crystal, symmetry, case, functional, remark, highest zone-center phonon frequency [cm⁻¹], experimental value
SrCaAlGa, No. 216, -, HSE06, without LO-TO splitting, 187, -
beta-PbO2, No. 136, under biaxial strain of -1.2% in the (100) plane, vdW-DF3-opt1, without LO-TO splitting, 604, unstrained PbO2 (P42/mnm): highest zone-centre phonon 653 cm⁻¹ (Raman)
blue gold (AuIn2), -, uniaxial strain ε = -1.6% along [111], PBEsol, without LO-TO splitting, 125, -
InGa3Te3Se, P3m1, -, rVV10, without LO-TO splitting, 265, -
NaLiAg2HfS4, No. 111, under biaxial strain of -1% in the (001) plane, r²SCAN, without LO-TO splitting, 433, -
Cd3SSeTe, No. 8, -, PBEsol, without LO-TO splitting, 266, -
Ti2Se, No. 194, -, PET-OMAD-S (machine-learned potential), without LO-TO splitting, 328, -
Ta2Mo3, No. 139, -, SevenNet-0 (machine-learned potential), without LO-TO splitting, 173, -